{"formula": "potassium sodium gold arsenide (KNa2Au3As2)", "sg": "R-3m", "xc": "PET-OMAD-S+D3(BJ) (machine-learned potential)", "B_0 [GPa]": 41}
{"formula": "lanthanum bismuth selenide (La3BiSe2)", "sg": "P-3m1", "xc": "SevenNet-l3i5 (machine-learned potential)", "B_0 [GPa]": 61}
{"formula": "potassium aluminum fluoride (K2AlF6)", "sg": "P-3m1", "xc": "PET-MAD-S 1.6 (machine-learned potential)", "B_0 [GPa]": 36}
{"formula": "intermetallic CrIr4Ru", "sg": "Amm2", "xc": "MACE-MPA-0 (machine-learned potential)", "B_0 [GPa]": 359}
{"formula": "intermetallic AuAg4In", "sg": "P3m1", "xc": "GGA-PBEsol", "B_0 [GPa]": 108}
{"formula": "intermetallic PdCuAgAu5", "sg": "C2/c", "xc": "PET-OMAD-S (machine-learned potential)", "B_0 [GPa]": 160}
{"formula": "actinium zinc vanadium nitride (AcZn2VN4)", "sg": "I-42m", "xc": "SevenNet-0 (machine-learned potential)", "B_0 [GPa]": 121}
{"formula": "yttrium niobium oxide (YNbO4)", "sg": "P2/c", "xc": "GGA-PBEsol", "B_0 [GPa]": 162}
{"formula": "Co6Pd", "sg": "R-3m", "xc": "GGA-PBEsol", "B_0 [GPa]": 232}
{"formula": "rubidium lithium dysprosium bromide (Rb2LiDyBr6)", "sg": "P4/mmm", "xc": "PET-OMat-S (machine-learned potential)", "B_0 [GPa]": 16}
{"formula": "intermetallic Rh2CoAl", "sg": "Fm-3m", "xc": "SevenNet-l3i5 (machine-learned potential)", "B_0 [GPa]": 210}
{"formula": "HfIr3", "sg": "Pm-3m", "xc": "GGA-PBEsol", "B_0 [GPa]": 306, "observed": "bulk modulus 297.9 GPa (sound velocity)"}